With WC, we obtain for Mg₃Y₂Hf (P4/mmm, no. 123) (remark: without LO-TO splitting) a highest zone-center phonon of 250 cm-1.
With r2SCAN, we obtain for Bi2O2Se (I4/mmm) (at 5 GPa) (remark: without LO-TO splitting) a highest zone-center phonon of 461 cm-1.
With HSE12, we obtain for CaBi₂SnO₆ (R3, no. 146) (remark: without LO-TO splitting) a highest zone-center phonon of 649 cm-1.
Calculations on CoGe₂ (Pnnm, no. 58) (with the lattice vectors of IrGe₂) with PET-OMat-S (machine-learned potential) (remark: without LO-TO splitting) yield a highest zone-center phonon of 279 cm-1.
With AM05, we obtain for AgInTe₂ (I4̄2d, no. 122) (under uniaxial strain of +2.25% in the [110] direction) (remark: without LO-TO splitting) a highest zone-center phonon of 164 cm-1. In experiments on unstrained AgInTe2 (I-42d), the highest zone-centre phonon is 168 cm⁻¹ (far-infrared reflectivity).
Calculations on InGaPBi (P3m1, no. 156) with WC (remark: without LO-TO splitting) yield a highest zone-center phonon of 323 cm-1.
With Stillinger-Weber (force field), we obtain for Hg7Se6Te (R3m) (at 1 GPa) (remark: without LO-TO splitting) a highest zone-center phonon of 218 cm-1.
With PBEsol, we obtain for Cu2CdTiS4 (I-42m) (-1% uniaxial strain along [100]) (remark: without LO-TO splitting) a highest zone-center phonon of 414 cm-1.
Calculations on CdZn5Te6 (R3m) with Stillinger-Weber (force field) (remark: without LO-TO splitting) yield a highest zone-center phonon of 276 cm-1.
Calculations on Zr₂TiNi (P4mm, no. 99) with PBEsol (remark: without LO-TO splitting) yield a highest zone-center phonon of 250 cm-1.
With PET-OMAD-S (machine-learned potential), we obtain for TiAgCu4 (F-43m) (remark: without LO-TO splitting) a highest zone-center phonon of 369 cm-1.
Calculations on Bi12SnO20 (I23) (-2.4% uniaxial strain along [111]) with r2SCAN (remark: without LO-TO splitting) yield a highest zone-center phonon of 646 cm-1.
With PET-MAD-S 1.6 (machine-learned potential), we obtain for Pd₄CuAl₃ (P4/mmm, no. 123) (remark: without LO-TO splitting) a highest zone-center phonon of 319 cm-1.
Calculations on Ta₂VFeCo₂ (C2/m, no. 12) with MACE-MPA-0 (machine-learned potential) (remark: without LO-TO splitting) yield a highest zone-center phonon of 287 cm-1.
Calculations on W₂Al (I4/mcm, no. 140) with r2SCAN (remark: without LO-TO splitting) yield a highest zone-center phonon of 546 cm-1.
Calculations on Ga3BP4 (Pmm2) with PBEsol (remark: without LO-TO splitting) yield a highest zone-center phonon of 657 cm-1.
Calculations on ZnCd₂ (Fm3̄m, no. 225) with PET-OMat-S (machine-learned potential) (remark: without LO-TO splitting) yield a highest zone-center phonon of 135 cm-1.
With PBEsol, we obtain for Ga₄AlN₄As (I4̄m2, no. 119) (remark: without LO-TO splitting) a highest zone-center phonon of 654 cm-1.
With PET-OMat-S (machine-learned potential), we obtain for CdCN₂ (R3̄m, no. 166) (shear strain of +1.5% between the [0001] and [112̄0] directions) (remark: without LO-TO splitting) a highest zone-center phonon of 2028 cm-1.
With PET-OMat-S (machine-learned potential), we obtain for NaGaAs (C2/m) (-1% biaxial strain in the (001) plane) (remark: without LO-TO splitting) a highest zone-center phonon of 244 cm-1.
Calculations on InTaO4 (I41/a) with MACE-MPA-0+D3(BJ) (machine-learned potential) (remark: without LO-TO splitting) yield a highest zone-center phonon of 766 cm-1. Measurements on InTaO4 (P2/c) find a highest zone-centre phonon of 829 cm⁻¹ (powder, Raman scattering).
With r2SCAN, we obtain for ScAuO₂ (R3̄m, no. 166) (remark: without LO-TO splitting) a highest zone-center phonon of 669 cm-1.
Calculations on Ti₂Si₅C₇ (R3m, no. 160) with PET-OMat-S+D3(BJ) (machine-learned potential) (remark: without LO-TO splitting) yield a highest zone-center phonon of 884 cm-1.
With PBEsol, we obtain for CaCdOTe (P6₃mc, no. 186) (remark: without LO-TO splitting) a highest zone-center phonon of 510 cm-1.
With PBEsol, we obtain for Mg₂NiN₂ (C2/m, no. 12) ((001) in-plane biaxial strain of +3%, no out-of-plane cell relaxation) (remark: without LO-TO splitting) a highest zone-center phonon of 706 cm-1.
With PET-OMAD-S (machine-learned potential), we obtain for Pb₄GeS₃Se₂ (I4mm, no. 107) (with the lattice vectors of Pb₄SnS₃Se₂) (remark: without LO-TO splitting) a highest zone-center phonon of 229 cm-1.
Calculations on alpha-cristobalite SiO2 (P41212) with r2SCAN (remark: without LO-TO splitting) yield a highest zone-center phonon of 1199 cm-1. Measurements on it find a highest zone-centre phonon of 1196 cm⁻¹ (powder, infrared spectroscopy).
Calculations on Ba₂FeO₂F₂ (I4/mmm, no. 139) (with the lattice vectors of Sr₂FeO₂F₂) with r2SCAN (remark: without LO-TO splitting) yield a highest zone-center phonon of 466 cm-1.
Calculations on TiV₃CN₃ (Pm3̄m, no. 221) with HSE06 (remark: without LO-TO splitting) yield a highest zone-center phonon of 624 cm-1.
Calculations on PdInAgCu (P4mm, no. 99) with HSE06 (remark: without LO-TO splitting) yield a highest zone-center phonon of 167 cm-1.
Calculations on CaLaRh2 (P4/mmm) with PET-OMat-S (machine-learned potential) (remark: without LO-TO splitting) yield a highest zone-center phonon of 215 cm-1.
With PBEsol, we obtain for Sr₃BiO (Pm3̄m, no. 221) (remark: without LO-TO splitting) a highest zone-center phonon of 251 cm-1.